Simulation summary

Compound & Space group & Theory & Remark & Computed energy band gap [eV] & lab value \\
\hline
tetragonal Ag2 Si1 Te4 Zn1 & I$\bar{4}$ & G0W0 with spin-orbit coupling & - & 1.51 & - \\
monoclinic Ag1 F5 Zn2 & C2/m & HSE06 & - & 3.36 & - \\
monoclinic Ca2 Mo1 O6 Ta1 & P2$_{1}$/m & HSE06 & - & 2.17 & - \\
orthorhombic F1 H1 Mg1 O1 & Pnma & HSE06 & - & 6.99 & - \\
monoclinic Bi1 Te1 Tl3 & P2$_{1}$/m & HSE06 & - & 0.00 & - \\
orthorhombic Ga2 Ge1 N4 Zn1 & Pmn2$_{1}$ & DD-r2SCANH with spin-orbit coupling & - & 3.74 & Ga2 Ge1 N4 Zn1 (alloy, P63mc): band gap 3.02 eV \\
rhombohedral In2 Mg3 S6 & R3 & DD-r2SCANH with spin-orbit coupling & - & 3.48 & - \\
tetragonal O5 S2 Tb2 Ti2 & I4/mmm & HSE06 & 4f levels left out & 1.92 & - \\
Cu2HgO2 & P43212 & HSE06 & - & 1.22 & - \\
gamma-In2Se3 & P61 & HSE06 & - & 1.95 & band gap 1.81 eV (γ) \\
rhombohedral ordered HoTe$_{0.2}$S$_{0.8}$ & R$\bar{3}$m & r2SCAN+rVV10 & 4f levels left out & 0.00 & - \\
kesterite Ag2ZnGeS4 & I-4 & QSGW & - & 2.91 & Ag2ZnGeS4 (tetragonal, I-42m): band gap 2.5 eV \\
orthorhombic Cu1 In1 S1 Te1 & I2$_{1}$2$_{1}$2$_{1}$ & HSE06 & - & 0.81 & - \\
Fe3Ge2 & R-3m & r2SCAN & - & 0.00 & - \\
monoclinic ordered BeGeAs$_{0.5}$P$_{1.5}$ & C2 & r2SCANh & - & 1.52 & - \\
Ag6(TeO6)(O2) & P-1 & r2SCANh & - & 1.35 & - \\